{"formula": "GaAl4As4Sb", "sg": "R3m", "xc": "PBEsol", "volume [Å³ per atom]": 24}
{"formula": "ordered Ga0.5Al0.5P", "sg": "P3m1", "xc": "PET-MAD-S 1.6 (machine-learned potential)", "volume [Å³ per atom]": 20}
{"formula": "TiO2(B)", "sg": "C2/m", "xc": "LDA", "volume [Å³ per atom]": 12, "measured": "TiO2 (P42/mnm): volume = 10.41 Å³/atom (diffraction)"}
{"formula": "cubic strontium disilicide", "xc": "r2SCAN+D3(BJ)", "volume [Å³ per atom]": 23, "measured": "volume = 23.26 Å³/atom (diffraction)"}
{"formula": "Ba2SrZrSn2O9", "sg": "P3m1", "xc": "rigid-ion Morse (force field)", "volume [Å³ per atom]": 14}
{"formula": "AgP2SbSe6", "sg": "C2", "xc": "r2SCAN+D3(BJ)", "volume [Å³ per atom]": 26}
{"formula": "ordered Zr0.25Ti0.75O2", "sg": "C222", "xc": "PBE", "volume [Å³ per atom]": 12}
{"formula": "AgCuAl", "sg": "R3m", "xc": "PBE", "volume [Å³ per atom]": 15}
{"formula": "Cs2SnI6 (cesium hexaiodostannate(IV))", "sg": "Fm-3m", "xc": "PBEsol", "volume [Å³ per atom]": 43, "measured": "volume = 43.67 Å³/atom (293 K, diffraction)"}
{"formula": "IrPdSi2", "sg": "Pmn2_1", "xc": "SevenNet-0 (machine-learned potential)", "remark": "doubtful: it relaxed to a cell whose proportions differ from the given one's by over 8%", "volume [Å³ per atom]": 15}
{"formula": "Mn2CoPd", "sg": "P4/mmm", "xc": "PBEsol", "volume [Å³ per atom]": 13}
{"formula": "γ-titanium aluminide", "sg": "P4/mmm", "xc": "EAM (force field)", "volume [Å³ per atom]": 17}
{"formula": "GeSi2N4", "sg": "P2_1/m", "xc": "SevenNet-0 (machine-learned potential)", "volume [Å³ per atom]": 11}
{"formula": "HgZn2S2Se", "sg": "Imm2", "xc": "PBEsol", "volume [Å³ per atom]": 22}
{"formula": "InAlSb2", "sg": "P3m1", "xc": "SevenNet-l3i5 (machine-learned potential)", "volume [Å³ per atom]": 33}
{"formula": "YScInN3", "sg": "Pmmm", "xc": "PBEsol", "volume [Å³ per atom]": 13}